Calculated properties

InSbO3 (space group R-3, No. 148), (0001) face
functional: band alignment in G0W0 (on r2SCAN's bands)
ionisation potential of the most stable crystal face from one-shot GW: 6.85 eV
G0W0 electron affinity: 2.21 eV

MoAc6O12 (space group R-3, No. 148)
functional: r2SCAN
calculated band-gap energy: 2.64 eV

CoFeSi2 (space group P21, No. 4), (1 0 -1) face
functional: r2SCAN
work function: 4.66 eV

Ca3NaSi8 (space group R-3m, No. 166)
functional: r2SCAN
G: 47 GPa
Young's modulus E: 112 GPa

Ge4Si5O18 (space group C2), (001) surface
functional: r2SCAN
surface formation energy: 0.63 J/m²

VInO4 (space group Cmcm, No. 63)
functional: HSEsol
V/N: 13.2 Å3/atom
experiment: volume = 13.53 Å³/atom (diffraction)

BaPtGe (space group P213), (201) surface
functional: r2SCAN
surface formation energy: 0.93 J/m²

ZnLi2Ge5 (space group I-42d, No. 122)
functional: r2SCAN+rVV10
net magnetization: 0.00 μB/atom